tantalum(IV) sulfide (space group P2₁/c) / SevenNet-l3i5 (machine-learned potential) / atomic volume 20 Å^3/atom [experiment: TaS2 (Fmm2): volume 35.06 Å³/atom (diffraction)]
BaSrRhGe (space group R3m), -2% biaxial strain in the (0001) plane / SG4 / density of states within about 0.2 eV of the Fermi energy 1.048 states/eV per atom / E_strained − E_unstrained 8.229 meV atom⁻¹ / average of the two in-plane principal stresses (tension taken as positive) -1.940 GPa
Mg₃ZnV₂O₈ (space group R-3m), +2.4% uniaxial strain along [0001], other dimensions held / DFT-r2SCAN / maximum local spin moment 1.041 μB / E_strained − E_unstrained 5.153 meV atom⁻¹ / uniaxial stress (tension positive) 6.885 GPa
LaH₂I (space group R-3m) / vdW-DF2 / elastic stiffness constant C33 35.07 GPa / elastic stiffness constant C44 6.85 GPa / νH 0.262